[DFT (r2SCAN)] AgV3 [Pm-3n] (remark: doubtful; without LO-TO splitting): highest Γ-point phonon frequency = 252 1/cm
[DFT (PBEsol)] Bi2Ni [C2/m] (remark: without LO-TO splitting): highest Γ-point phonon frequency = 217 1/cm
[DFT (r2SCAN)] In2Al3As3P2 [Imm2], at 2 GPa (remark: without LO-TO splitting): highest Γ-point phonon frequency = 430 1/cm
[PET-OMAD-S (machine-learned potential)] ordered GaTe0.5Se0.5 [R-3m] (remark: without LO-TO splitting): highest Γ-point phonon frequency = 165 1/cm
[hybrid DFT (HSE06)] BaSrF2 [R-3m], +1.5% biaxial strain in the (0001) plane (remark: without LO-TO splitting): highest Γ-point phonon frequency = 276 1/cm
[hybrid DFT (HSE06)] Cu3LiTe4Ti [P-43m] (remark: without LO-TO splitting): highest Γ-point phonon frequency = 297 1/cm
[HSEsol] IrLaZn [P-6m2], +2.4% [1-100] uniaxial strain, lateral dimensions fixed (remark: without LO-TO splitting): highest Γ-point phonon frequency = 210 1/cm
[hybrid DFT (HSE06)] Pb2SSe2Sn2Te [Cm] (remark: without LO-TO splitting): highest Γ-point phonon frequency = 176 1/cm
[DFT (r2SCAN)] AlGaGe2Sr [I-4m2] (remark: doubtful: it relaxed to a cell whose proportions differ from the given one's by over 8%; without LO-TO splitting): highest Γ-point phonon frequency = 293 1/cm
[DFT (r2SCAN)] chalcopyrite As2CdSn [I-42d], (110) biaxial strain, ε = -0.8% (remark: without LO-TO splitting): highest Γ-point phonon frequency = 230 1/cm
[DFT (PBEsol)] NbO4Sc [C2/c] (remark: without LO-TO splitting): highest Γ-point phonon frequency = 794 1/cm
[hybrid DFT (HSE06)] Pt2SnY [Fm-3m] (remark: without LO-TO splitting): highest Γ-point phonon frequency = 177 1/cm
[hybrid DFT (HSE06)] TiAg2Al [Fm-3m] (remark: without LO-TO splitting): highest Γ-point phonon frequency = 231 1/cm
[DFT (PBEsol)] In2BN2P [Imm2] (remark: without LO-TO splitting): highest Γ-point phonon frequency = 888 1/cm
[MACE-MPA-0 (machine-learned potential)] Ti3Se [Cmcm] (remark: without LO-TO splitting): highest Γ-point phonon frequency = 232 1/cm
[DFT (r2SCAN)] Mo2Ni [I4/mcm] (remark: without LO-TO splitting): highest Γ-point phonon frequency = 331 1/cm
[DFT (PBEsol)] BaTiO3 [R-3], on the lattice of BaZrO3 (remark: without LO-TO splitting): highest Γ-point phonon frequency = 644 1/cm; vs experiment: unstrained BaTiO3 (P4mm): highest zone-centre phonon 515 cm⁻¹ (single crystal, Raman)
[DFT (r2SCAN)] Al2AsIn3Sb4 [R3m] (remark: without LO-TO splitting): highest Γ-point phonon frequency = 351 1/cm
[HISS] AgHf4Pt [P4/mmm] (remark: without LO-TO splitting): highest Γ-point phonon frequency = 181 1/cm
[HSEsol] Ag2AuTi [I4/mmm] (remark: without LO-TO splitting): highest Γ-point phonon frequency = 220 1/cm
[HSE06+D3(BJ)] BiClZn [Cmcm] (remark: without LO-TO splitting): highest Γ-point phonon frequency = 236 1/cm
[DFT (PBEsol)] GaIn2Sb3 [Cmc21] (remark: without LO-TO splitting): highest Γ-point phonon frequency = 206 1/cm
[PET-OMat-S+D3(BJ) (machine-learned potential)] BAlAs2 [Pmm2], +1.5% biaxial strain in the (001) plane (remark: without LO-TO splitting): highest Γ-point phonon frequency = 619 1/cm
[DFT (PBEsol)] ordered MgS0.5Te0.5 [R3m] (remark: without LO-TO splitting): highest Γ-point phonon frequency = 367 1/cm